First-principles data

YNbO4 [P-4m2] (at 6 GPa) was studied in GW (G0W0@PBE), where its calculated min. direct gap equals 3.419 eV. In experiments on YNbO4 (C2/c) at ambient pressure, the band gap is 4.1 eV (powder, absorption edge and luminescence excitation).
Within PBEsol, a freestanding sheet of Se4 Sn1 Zr1 (biaxially strained in plane by +1.2%) (remark: without LO-TO splitting) is found to have a highest phonon wavenumber at q = 0 (without LO–TO splitting) of 237 1/cm.
Re3 Se5 Te3 W1 [P3m1, trigonal] was studied in HSE06, where its highest spin moment of any atom equals 0.889 μ_B.
Within HSE06@PBE, a freestanding sheet of Bi2 Se3 is found to have an EA of 4.97 eV.